First-principles data

| Compound | Space group | System | Functional | Remark | Result | lab value |
|---|---|---|---|---|---|---|
| CoPt3 | Pm-3m, no. 221 | - | PBE+D3 | - | elastic constant C33 352 GPa; elastic constant C44 132 GPa; elastic constant C66 132 GPa | C44 = 102 GPa (L12 ordered (Cu3Au type), single crystal, 300 K, inelastic neutron scattering) |
| Ta4AlC3 | P63/mmc | - | HSE06 hybrid DFT | - | volume 13 Å³ per atom | volume = 12.64 Å³/atom (293 K, diffraction) |
| rock-salt YS | Fm-3m | - | LAK | - | longitudinal speed of sound 5.82 km/s; transverse speed of sound 3.13 km/s; Debye temperature 354 K | longitudinal speed of sound = 5.79 km/s (from the elastic constants, on a single crystal), transverse speed of sound = 3.181 km/s (single crystal, isotropic average of ultrasonic single-crystal elastic constants), Debye temperature = 387 K (NaCl structure, from elastic constants) |
| La2Zr2O7 pyrochlore | - | - | RPBE | - | bulk modulus 146 GPa | bulk modulus = 168 GPa (powder, synchrotron XRD in a diamond anvil cell) |
| Pb2NbO2(SeO3)2Cl | P21 | - | PBE0 | - | energy of formation -1.5 eV per atom | - |
| scacchite (MnCl2) | - | - | DFT (PBEsol) | - | spin moment of Mn 4.28 μB | - |
| monoclinic TlGaSe2 | - | cell and ions relaxed in r2SCAN+rVV10 | HISS | - | calculated least direct gap 2.08 eV | - |
| isoferroplatinum (FePt3) | - | - | OFR2 | - | lattice constant a 3.863 Å | a = 3.88 Å (L1_2) |
| CsCl-type PdIn | - | - | HSE06 hybrid DFT | - | volume 17 Å³ per atom | - |
| Ag8SnSe6 | Pmn21, no. 31 | - | OFR2 | - | energy of formation -0.2 eV per atom | formation enthalpy = -320.4 kJ/mol (298 K, EMF) |
| Ga2SnGeS6 | Fdd2, no. 43 | - | r2SCAN+D3 | - | lattice constant a 7.180 Å; lattice constant b 45.401 Å; lattice constant c 11.634 Å | a = 7.229, b = 45.366, c = 11.607 Å (298 K, diffraction, on the paper's own axes) |
| CoSb3 | Im-3 | - | revPBE | - | lattice constant a 9.167 Å | a = 9.039 Å |
| ilmenite-type CoTiO3 | - | - | r2SCAN+D3, with HSE06's ε∞ | - | static permittivity 20 | static permittivity = 18.96 (powder, 0 K, capacitance at 1 kHz) |
| Rb2CuCl4 | Cmce, no. 64 | - | MS2 | - | spin moment of Cu 0.63 μB | - |
| Pd2MnSn | Fm-3m | - | PBE0 | - | net moment 1.2 μB per atom | saturation moment per atom = 1.05 μB |
| zero-dimensional perovskite Cs4PbBr6 | R-3c | on the r2SCAN+rVV10 structure | HSE06 with spin-orbit coupling | - | calculated band gap 4.0 eV | optical gap = 3.9 eV (Pb2+ A-band transition energy) |
| CdCl2-type NiCl2 | - | - | PBE+U | - | calculated band gap 3.1 eV | band gap = 4.7 eV |
| Re2C | P63/mmc, no. 194 | - | DFT (PBEsol) | - | volume 11 Å³ per atom | - |
| cubic Laves phase CaAl2 | - | - | optB86b-vdW | - | elastic constant C33 117 GPa; elastic constant C44 41.8 GPa; elastic constant C66 41.8 GPa | - |
| TiNiSb | F-43m | - | OFR2 | - | lattice constant a 5.886 Å | a = 5.878 Å (diffraction) |
| post-perovskite CaIrO3 | - | - | r2SCAN0 | - | calculated least direct gap 2.64 eV | - |
| GaBr3 | P21/c | - | r2SCAN-L | - | volume 34 Å³ per atom | volume = 32.76 Å³/atom (diffraction) |
| cubic ZrO2 | Fm-3m, no. 225 | - | r2SCAN meta-GGA | - | highest phonon at Γ with LO-TO splitting 665 cm⁻¹; LO phonon at Γ 665 cm⁻¹ | zone-centre LO phonon = 680 cm⁻¹ (fluorite) |
| BiTeCl | P63mc, no. 186 | - | PBE+D3 | - | energy of formation -0.6 eV per atom | formation enthalpy = -165 kJ/mol, or -0.571 eV per atom (give or take 0.023, at 298 K, from vapour pressures) |
| A15 V3Ge | Pm-3n | - | DFT-LDA | - | bulk modulus 216 GPa | bulk modulus = 176.7 GPa (A15, 4 K, adiabatic) |
| alpha-TeO2 | P41212, no. 92 | - | DFT-LDA | - | calculated band gap 2.9 eV | optical gap = 3.5 eV |
| KH3Se2O6 | Pbcn, no. 60 | cell and ions relaxed in r2SCAN+rVV10 | r2SCAN+rVV10 with independent particles and HSE06's gap, where absorption reaches 1 per μm | - | calculated optical gap 6.13 eV | optical gap = 4.9 eV (single crystal, 298 K, approximate value, optical absorption edge) |
| beta-MnS | F-43m | - | r2SCANh | - | energy of formation -1.2 eV per atom | formation enthalpy = -47.6 kcal/mol (β, sphalerite, 298 K) |
| Mo2BC | Cmcm, no. 63 | - | r2SCAN meta-GGA | - | lattice constant a 3.096 Å; lattice constant b 17.412 Å; lattice constant c 3.067 Å | - |
| LaOBr | P4/nmm, no. 129 | - | rVV10 | - | volume 22 Å³ per atom | volume = 21.07 Å³/atom (diffraction) |
| matlockite-type BiOI | - | - | PBE+D3 | the highest polar mode's | TO phonon at Γ 428 cm⁻¹ | - |
| B2 CoAl | Pm-3m, no. 221 | - | r2SCAN meta-GGA | - | lattice constant a 2.827 Å | a = 2.855 Å (CsCl type) |